Calculated properties

- Co2Ga2Ge (P-3m1): DFT-r2SCAN density of states within about 0.2 eV of the Fermi energy 0.634 states/eV per atom, direction-averaged Drude plasma frequency 4.761 eV, Drude plasma frequency for light polarized in the basal plane 5.155 eV, Drude plasma energy ħω_p along the c axis 3.855 eV, (ρλ)_avg over directions 10.01 10⁻¹⁶ Ω m², resistivity–mean free path product in the basal plane 8.510 10⁻¹⁶ Ω m²
- LaZr2Zn (P4/mmm): DFT-HSE06 computed bandgap 0.00 eV
- In3Al3Sb2As4 (P3m1), -1% biaxial strain parallel to (11-20): DFT-r2SCAN wavenumber of the lowest-lying optical phonon at the Brillouin zone centre (negative if imaginary) 30.40 cm⁻¹
- NiAs-type BaO (P63/mmc), -2% biaxial strain in the (10-10) plane: DFT-r2SCAN cell volume per atom 20.1 Å^3/atom
- W4MoAl (P4/mmm): OFR2 cell volume per atom 15.5 Å^3/atom
- ZrV2Ga4 (I4/mmm): DFT-PBEsol (remark: doubtful) room-temperature resistivity 37.6 μΩ cm
- ZrMoW4 (F-43m): PET-OMAD-S (machine-learned potential) E_form 0.10 eV/atom
- Ni3PdCd8 (Pm-3m), on the lattice of Ni3PdIn8: DFT-r2SCAN wavenumber of the lowest-lying optical phonon at the Brillouin zone centre (negative if imaginary) 68.97 cm⁻¹
- KCl2 (C2/m): DFT-HSE06 computed bandgap 4.24 eV
- MgMoN2 (P63/mmc), +1% uniaxial strain along [0001]: vdW-DF-C09 cell volume per atom 9.8 Å^3/atom [experimental value: unstrained MgMoN2 (P63/mmc): volume = 9.68 Å³/atom (298 K, diffraction)]
- tetragonal PbTiO3 (P4mm), +1.2% shear strain between [100] and [001]: DFT-PBEsol computed direct band gap 2.214 eV
- PbCd3Se2Te2 (Cm): DFT-r2SCAN bulk modulus B_0 56 GPa
- AuPbBi (F-43m), using the AuSnBi cell parameters: DFT-r2SCAN (remark: without LO-TO splitting) highest Γ-point phonon frequency 92 cm⁻¹
- LaYRu2Si2 (P4mm): DFT-PBEsol bulk modulus B_0 92 GPa
- SnSiO4 (I-4), pressurized to 5 GPa: DD-RSH-CAM computed bandgap 6.93 eV
- full-Heusler NbFe2Ga (Fm-3m): DFT-PBEsol v_L (polycrystal) 6.619 km/s, transverse wave speed c_T in a polycrystalline solid 3.666 km/s, Debye temperature derived from elastic moduli 524.4 K
- Bi2O2S (bismuth oxysulfide) (Pnnm), pressurized to 16 GPa: mBEEF cell volume per atom 15.5 Å^3/atom
- Mo3SSe4Te (Cm), -3.6% biaxial strain in the (100) plane: rVV10 (remark: doubtful: two programs disagree under rVV10) total energy per atom referenced to zero strain 20.81 meV atom⁻¹
- ZrCu5 (F-43m): WC (remark: doubtful: it includes the strain energy of another functional's geometry) E_form -0.14 eV/atom
- MoNi5 (Cmmm): EAM (force field) (remark: without LO-TO splitting) highest Γ-point phonon frequency 310 cm⁻¹
- TiNbAu (P4/nmm): MACE-MPA-0 (machine-learned potential) wavenumber of the lowest-lying optical phonon at the Brillouin zone centre (negative if imaginary) 77.32 cm⁻¹
- PbCdSn2Se4 (P2/m), -0.8% biaxial strain in the (001) plane: DFT-PBEsol total energy per atom referenced to zero strain 0.745 meV atom⁻¹, average in-plane normal stress (+ tensile, − compressive) -0.580 GPa
- Ta3Sb2 (R-3m): DFT-PBEsol (remark: without LO-TO splitting) highest Γ-point phonon frequency 212 cm⁻¹
- CoPtF6 (R-3), +0.8% biaxial strain parallel to (10-10): DFT-HSE06 magnetization M 0.38 μ_B/atom